Calculated properties

When Zn5S2SeTe2 (Cm, no. 8) is calculated with Stillinger-Weber (force field), the volume is 23.9 Å³/atom. We ran MS2 on ZrMnRhGe (F-43m, no. 216) and found that its volume is 14.6 Å³/atom. When Cd3HgTe4 (Pmm2, no. 25) is calculated with Stillinger-Weber (force field), the volume is 33.9 Å³/atom. We ran PET-MAD-S 1.6 (machine-learned potential) on Al5GaN5As (P1, no. 1) ((001) plane strained biaxially by +2.4%) and found that its volume is 12.5 Å³/atom. We ran rVV10 on C5H3ClN2O2 (P1, no. 1) (pressure: 2 GPa) and found that its volume is 10.2 Å³/atom. Experimentally, C5H3ClN2O2 (P1) at ambient pressure has a volume of 11.50 Å³/atom (100 K, diffraction). When CaY3Al8 (R3m, no. 160) ((0001) plane strained biaxially by -2%) is calculated with r²SCAN, the volume is 19.8 Å³/atom. We ran LDA on Ga2Ge2O7 (C2/c) and found that its volume is 11.6 Å³/atom. We ran r²SCAN on MnCoAl (I4mm, no. 107) (remark: doubtful: it relaxed to a cell whose proportions differ from the given one's by over 8%) and found that its volume is 12.9 Å³/atom.